DFT results

tetragonal MnCuAs (space group P4/nmm) by r2SCAN+rVV10 => maximum local magnetic moment 3.91 Bohr magnetons, magnetization 0.00 T, magnitude of the spin polarisation of the Fermi-level density of states 0.0 %, E(lowest non-FM order) − E(FM) -160.5 meV per magnetic atom; vs experiment: MnCuAs (tetragonal Cu2Sb type, P4/nmm): ordered moment 3.6 μB (film, for Mn, 300 K, neutron diffraction)
K4Pb3Bi3Se10 (space group C2/m) by r2SCAN+rVV10 (remark: the magnetic order is undecided) => maximum local magnetic moment 0.09 Bohr magnetons, magnetization 0.02 T, magnitude of the spin polarisation of the Fermi-level density of states 30 %, E(lowest non-FM order) − E(FM) 0.6 meV per magnetic atom
Ra4Cu3TeO12 (space group R-3m) by DFT (r2SCAN) (remark: the magnetic order is undecided) => maximum local magnetic moment 0.74 Bohr magnetons, magnetization 0.11 T, magnitude of the spin polarisation of the Fermi-level density of states 47 %
EuNbO<sub>3</sub> (europium niobium oxide) (space group Imma) by DFT (r2SCAN) (remark: the magnetic order is undecided) => maximum local magnetic moment 6.72 Bohr magnetons, magnetization 1.23 T, magnitude of the spin polarisation of the Fermi-level density of states 7 %, E(lowest non-FM order) − E(FM) 2 meV per magnetic atom